SiGe (space group Cm) by HISS → theoretical band gap 1.27 eV; vs experiment: Si0.5Ge0.5 (alloy, amorphous): optical gap 1.45 eV (film, hydrogenated a-Si,Ge:H, about 50 at.% Ge, glow discharge, Tauc plot)
Pb4AtI7 (space group Cm) by DD-r2SCANH → theoretical band gap 3.27 eV
ZnAl2SnO6 (space group R3) by DD-r2SCANH → theoretical band gap 5.94 eV
Al2GeS (space group I-42d), -1.5% biaxial strain in the (110) plane by mBJ → theoretical band gap 1.72 eV
ordered Mg0.5Hg0.5S (space group P-4m2) by DD-PBE0 → theoretical band gap 2.13 eV
AlRu (space group P2_1/m), on the lattice of AlCu by PBEsol → theoretical band gap 0.00 eV; vs experiment: unstrained AlRu (Pm-3m): band gap 0 eV (metallic, no gap)
NbWB2 (space group Pmc2_1) by PBEsol → theoretical band gap 0.00 eV
Y3LuNi4Sb4 (space group P-43m) by HSE06 → theoretical band gap 0.43 eV
BaTi2Ir2 (space group I4/mmm) by HSE12s → theoretical band gap 0.00 eV
Sr2CaSe3 (space group P-3m1), on the lattice of Sr2CaS3 by LDA → theoretical band gap 1.73 eV
BaBiBS4 (space group C2/m) by DD-RSH-CAM+SOC → theoretical band gap 2.92 eV; vs experiment: band gap 2.34 eV (experimental value quoted from Geng et al.)
tetragonal SrC2 (space group I4/mmm), +1.2% biaxial strain in the (110) plane by vdW-DF-cx → theoretical band gap 1.51 eV
Pb3ZnSn2S6 (space group C2/m), on the lattice of Pb3CdSn2S6 by HISS+SOC → theoretical band gap 0.76 eV
Nb2Pd (space group P4/nmm), at 2 GPa by PBEsol → theoretical band gap 0.00 eV
ZnNi2In (space group P63/mmc) by WC → theoretical band gap 0.00 eV
YPt2Li (space group I4/mmm), on the lattice of YPt2Cu by HSE06 → theoretical band gap 0.00 eV
Ag2SiS3 (space group C2/c) by HISS → theoretical band gap 2.53 eV
LaNaOS (space group P4/nmm) by HSE06 → theoretical band gap 4.25 eV
B2CTe (space group I-42d) by DD-r2SCANH → theoretical band gap 0.90 eV
Sn4PbS2Se3 (space group Imm2) by PBEsol → theoretical band gap 0.00 eV
LaZnN (space group P4_2/mmc) by r²SCAN → theoretical band gap 0.00 eV
SrHfO3 (space group Cmcm), +2% biaxial strain in the (001) plane, other dimensions held by TPSSh → theoretical band gap 4.93 eV; vs experiment: unstrained SrHfO3 (cubic perovskite, Pm-3m): band gap 6.1 eV
InSBr (space group P3m1) by HSE06+D3(BJ) → theoretical band gap 3.28 eV
BeZnSn2As4 (space group I-4) by HSE06 → theoretical band gap 1.16 eV